Calculated properties

DFT (r2SCAN) gives NiAs-type PtSn (P6₃/mmc) a lattice constant a of 4.141 Å and a lattice constant c of 5.482 Å. Experimentally, it has a = 4.111, c = 5.439 Å (NiAs type (B8), X-ray diffraction). revPBE gives CuPt-ordered InAs₀.₅Sb₀.₅(112̄0) (d_slab = 9.1 Å) a computed smallest direct gap of 0.721 eV. When InAs0.5Sb0.5 (alloy, zinc blende, F-43m) is measured, the band gap is 0.11 eV (film, 5 K, magneto-infrared transmission). DFT (PBE) predicts that the (001) surface of Ta2WSi6 (C222) (13.0 Å film) has a density of states within about 0.2 eV of the Fermi level of 0.586 states/eV per atom. vdW-DF-cx predicts that the (100) face of platinum palladium silicide (PtPdSi₂) (Pmn2₁) (d_slab = 3.6 Å) (remark: doubtful: it includes the strain energy of another functional's geometry) has a surface energy of 1.62 J/m2. DFT (PBE) gives the (010) face of cobalt copper silicide (CoCuSi₂) (Pmn2₁) (d_slab = 5.2 Å) a surface energy of 1.72 J/m2. DFT (r2SCAN) gives the neutral point defect V_Cr (next to 1 C) in CCr₂NNb₂ (P2₁/m) (24-atom supercell, referenced to the pure elements) a formation energy of 3.10 eV. DFT (r2SCAN) predicts that ordered Hf₀.₅Zr₀.₅I₄ (P2) (remark: doubtful: it includes the strain energy of another functional's geometry) has an energy of mixing from HfI4 and ZrI4 in the P2/c structure of -0.125 meV/atom. PBE+D3(BJ) gives a two-dimensional (2D) nanosheet of ordered GaSe₀.₅S₀.₅ (R3m) (3-layer stack) (remark: doubtful) an ionization potential of 5.87 eV. DFT (PBE) gives the neutral point defect V_Rb (12-fold site) in rubidium manganese chloride (Rb₃Mn₂Cl₇) (I4/mmm) (cell size N_atoms = 24) a mean outward shift of the defect site's first shell of neighbours of 0.001 Å and a largest shift of a host atom of 0.129 Å. DFT (PBEsol) gives NiAs-type IrSn(112̄0) (d_slab = 8.1 Å) a computed band gap of 0.00 eV. LDA+U gives AlAs₂FeO₆ (R3m) a magnetic moment of 0.50 μB/atom. MACE-MPA-0+D3(BJ) (machine-learned potential) gives GaAlN2 (P3m1) a formation energy of -1.09 eV/atom. DFT (PBE) predicts that the neutral point defect Cᵢ in C₃GeSi₄ (P4̄3m) (cell size N_atoms = 32) has a density of states within about 0.4 eV of the Fermi level of 0.046 states/eV per atom. HSEsol predicts that a two-dimensional (2D) nanosheet of 3R-MoSe₂ (R3m) (2-layer stack) has a computed smallest direct gap of 2.054 eV. Experimentally, bulk MoSe2 (P63/mmc) has a smallest direct gap of 1.55 eV (single crystal, 300 K, A exciton transition energy, exciton binding not added, piezoreflectance). DFT (PBEsol) predicts that CHf₂Si (Pmc2₁) has a density of states within about 0.4 eV of the Fermi level of 0.273 states/eV per atom. MACE-MPA-0 (machine-learned potential) predicts that La₂O₂Se (P3̄m1) has a volume of 20.9 Å³/atom. In the lab, La2O2Se (P-3m1) shows a volume of 20.44 Å³/atom (diffraction). optB88-vdW gives a sheet of W2S3Se (Cm) (1 layer) (remark: doubtful) an electron affinity of 3.65 eV. DFT (r2SCAN) gives a two-dimensional (2D) nanosheet of SeTe₅W₃ (remark: doubtful: the cell and its end members may not have kept one structure) an energy of mixing from WTe2 and WSe2 as such sheets of 8.131 meV/atom. DFT (PBE) predicts that the (100) face of hafnium oxide (HfO₂) (Pca2₁) (d_slab = 7.9 Å) has a surface energy of 1.19 J/m2. DFT (PBEsol) predicts that copper cadmium tin oxide (Cu₂CdSnO₄) (C2/m) has a formation energy of -1.08 eV/atom. GFN1-xTB (tight binding) predicts that the neutral point defect Se_S (site 3 of 5) in Mo₃NbS₅Se₃ (P3m1) (cell size N_atoms = 36) has a density of states within about 0.4 eV of the Fermi level of 0.319 states/eV per atom. MACE-MPA-0 (machine-learned potential) gives rutile GeO2 (P42/mnm) a volume of 9.7 Å³/atom. In the lab, it shows a volume of 9.22 Å³/atom (diffraction). DFT (LDA) gives Ge₅Si₇ (Cm) a computed widest gap near the Fermi level of 0.594 eV and a computed gap between filled and empty levels of 0.594 eV. DFT (PBEsol) gives a neutral Sc-on-In antisite (site 1 of 3) in ScInN2 (P3m1) (36-atom cell, from the pure elements) a formation energy of -4.22 eV.